Simulation summary

formula  symmetry  case  experiment  theory  remark  volume [Å^3/atom]
Sr₃Hg  Fm3̄m  -  -  PW91  -  36.4
WSSe  R3m  -  -  GFN1-xTB (tight binding)  -  17.5
ordered Cd₀.₈Hg₀.₂Te  Imm2  -  -  PET-MAD-S 1.6+D3(BJ) (machine-learned potential)  -  34.6
BaTiO₃  Pm  -  BaTiO3 (R3m): volume 12.84 Å³/atom (diffraction)  MACE-MPA-0 (machine-learned potential)  -  13.5
HfPtS₄  P2/m  -  -  PBE+D3(BJ)  -  19.8
Li₃TaSe₂Te₂  F4̄3m  -  -  GGA-PBEsol  -  32.5
ScGaAlN₃  Cc  -  -  SevenNet-0+D3(BJ) (machine-learned potential)  -  11.9
Fe₆CoPtNi₂  P4mm  -  -  MACE-MPA-0 (machine-learned potential)  -  12.2
MoPd₂NiGe₂  P4̄m2  -  -  MACE-MPA-0 (machine-learned potential)  -  15.0
Zr₂CN  R3̄m  +2% biaxial strain in the (0001) plane  -  r²SCAN  -  12.9
InSe  I4/mcm  -  -  r²SCAN+SOC  -  28.3
HfTiW₂Si₄  Pm  -  -  PET-OMat-S (machine-learned potential)  -  15.0
MgOsO₃  R3̄  -  -  SevenNet-l3i5 (machine-learned potential)  doubtful: it relaxed to a cell whose proportions differ from the given one's by over 8%  11.0
D023 TiAl₃  I4/mmm  -  -  GGA-PBE  -  15.8
cubic SbRb₃  -  -  -  PBE+D3(BJ)  -  41.9
galena (PbS)  Fm-3m  -  volume 25.91 Å³/atom (150 K, diffraction)  AM05  -  25.8